| Crystal | Space group | Case | Method | Remark | Result | measured |
|---|---|---|---|---|---|---|
| ordered Cs0.5Rb0.5AlS2 | C2 | under uniaxial strain of -2% in the [010] direction | MS0 | - | mean atomic volume 30.4 Å³/atom | - |
| RuCu3 | Pm-3m | - | GGA-PBEsol | doubtful | density of states within about 0.2 eV of the Fermi energy 0.940 states/eV per atom; ⟨v_F⟩ 2.667 10⁵ m/s | - |
| W3Fe | Cmmm | - | r²SCAN | - | mass density 16.85 g cm⁻³; average nearest-neighbor distance 2.628 Å; lattice parameter a 3.155 Å; b 4.381 Å; cell length c 8.659 Å; mean Fe-site bond distance (CN = 14) 2.828 Å | - |
| lead metasilicate (PbSiO3) | Pm-3m | -3% equibiaxial strain in (001) | PET-OMat-S (machine-learned potential) | - | energy relative to the unstrained structure 15.59 meV/atom; half-trace of the in-plane stress tensor (compression negative) -8.098 GPa | - |
| ordered Mg0.4Cd0.6S0.8Se0.2 | R3m | (10-10) biaxial strain, ε_∥ = +1.5%, ε_⊥ = 0 | HSE | - | computed direct gap E_g,dir 1.984 eV; energy relative to the unstrained structure 4.416 meV/atom; half-trace of the in-plane stress tensor (compression negative) 1.830 GPa | - |
| In4S4TeSe | C2/m | - | HSE | - | softest optical mode frequency at q = 0 (negative if unstable) -87.39 cm^-1 | - |
| orthorhombic LaScO3 | Pnma | +1.2% uniaxial strain along [010] | r²SCAN | - | softest optical mode frequency at q = 0 (negative if unstable) 91.65 cm^-1; average electronic part of the relative permittivity 4.625; isotropically averaged refractive index n(λ → ∞) 2.151 | LaScO3 (Pnma): refractive index 2.11 (film, ellipsometry at 400 nm) |
| GaAl2As3 | I-4m2 | at a pressure of 1 GPa | evGW0@r2SCAN | - | computed direct gap E_g,dir 2.148 eV | - |
| GeCu2O4 | C2/c | under uniaxial strain of +1.2% in the [100] direction | MACE-MPA-0+D3(BJ) (machine-learned potential) | - | energy relative to the unstrained structure 0.949 meV/atom; uniaxial stress σ (positive in tension) 2.300 GPa | - |
| Rb2BaPtO4 | I-4m2 | - | GGA-PBEsol | without LO-TO splitting | highest-frequency Γ mode without LO–TO splitting 693 cm^-1 | - |
| HfSi2Ge3N8 | C2/m | - | TM | - | computed bandgap 1.20 eV | - |
| Ta3WN4 | P-6m2 | - | r2SCAN-L | - | mean atomic volume 10.8 Å³/atom | - |
| Ge5Si2C | Cmm2 | at a pressure of 8 GPa | r²SCAN | without LO-TO splitting | highest-frequency Γ mode without LO–TO splitting 650 cm^-1 | - |
| BaAu3Si | I4mm | - | SevenNet-l3i5 (machine-learned potential) | - | compression modulus 64 GPa | - |
| Zr2N2Te | P63/mmc | - | HSE | - | mean atomic volume 16.5 Å³/atom | - |
| ordered AlAs0.5Sb0.5 | Pmm2 | - | r²SCAN | - | softest optical mode frequency at q = 0 (negative if unstable) 56.10 cm^-1; average lattice thermal conductivity at 300 K 34.32 W/mK; isotopically pure lattice thermal conductivity κ_pure at 300 K, averaged over x, y and z 35.00 W/mK | - |
| TaMnS4 | P2/m | - | rVV10 | doubtful: the cell and its end members may not have kept one structure | ΔH_mix relative to MnS2 (R-3m) and TaS2 (R-3m) 6.690 meV/atom | - |
| Hf2CoCuGe2 | P3m1 | - | MACE-MPA-0 (machine-learned potential) | - | E_f -0.57 eV/atom | - |
| Sn3Si6C | Imm2 | - | GGA-PBEsol | - | lattice parameter a 3.889 Å; b 3.914 Å; cell length c 28.29 Å; mass density 4.139 g cm⁻³; average nearest-neighbor distance 2.334 Å; minimum first-shell distance around C 2.112 Å | - |
| ordered HgS0.5Se0.5 | I-42d | - | r²SCAN | - | mass density 7.630 g cm⁻³; average nearest-neighbor distance 2.601 Å; lattice parameter a 6.067 Å; cell length c 12.11 Å; mean Hg-site bond distance (CN = 4) 2.627 Å | - |
| CaScLi2Ga2 | P-3m1 | +3% equibiaxial strain in (0001) | r²SCAN | without LO-TO splitting | highest-frequency Γ mode without LO–TO splitting 369 cm^-1 | - |
| TaRu3Co2 | P-6m2 | - | rMS-RPBEl | - | E_f 0.19 eV/atom | - |
| Pd3IrGeSi3 | R3 | - | r2SCAN+rVV10 | - | computed bandgap 0.00 eV | - |
| AgCuAl2 | I4/mmm | with the lattice vectors of AgCuZn2 | GGA-PBEsol | - | density of states within about 0.2 eV of the Fermi energy 0.368 states/eV per atom; ⟨v_F⟩ 8.437 10⁵ m/s; Drude plasma energy ħω_p averaged over directions 7.952 eV; unscreened plasma energy in the basal plane 7.794 eV; c-axis Drude plasma frequency 8.258 eV; ρ × λ (directional average) 8.057 10⁻¹⁶ Ω m² | - |
| LuRuSn | P4/nmm | - | PET-OMat-S (machine-learned potential) | without LO-TO splitting | highest-frequency Γ mode without LO–TO splitting 203 cm^-1 | - |
| VInSbF6 | P3 | +1% biaxial strain in the (0001) plane | rVV10 | - | softest optical mode frequency at q = 0 (negative if unstable) 77.00 cm^-1 | - |
| SICl | P1 | with the lattice vectors of SeICl | HSE06+D3 | without LO-TO splitting | highest-frequency Γ mode without LO–TO splitting 507 cm^-1 | - |
| Ge4RuP4 | P1 | - | DFT-LDA | - | hole effective mass m_h* harmonically averaged over directions 1.104 m_e | - |
| RuGa2 | Fddd | -2% equibiaxial strain in (100) | HSE | - | computed bandgap 0.74 eV | unstrained RuGa2 (Fddd): band gap 0.42 eV |
| Al2Ga2P3As | P3m1 | - | BEEF-vdW | - | softest optical mode frequency at q = 0 (negative if unstable) 58.90 cm^-1 | - |
| Li2RbPSe4 | I-42m | - | r2SCAN+D4 | - | mean atomic volume 25.6 Å³/atom | - |
| Cu10InSn | C2/m | -1.6% equibiaxial strain in (010) | GGA-PBEsol | - | computed bandgap 0.00 eV | - |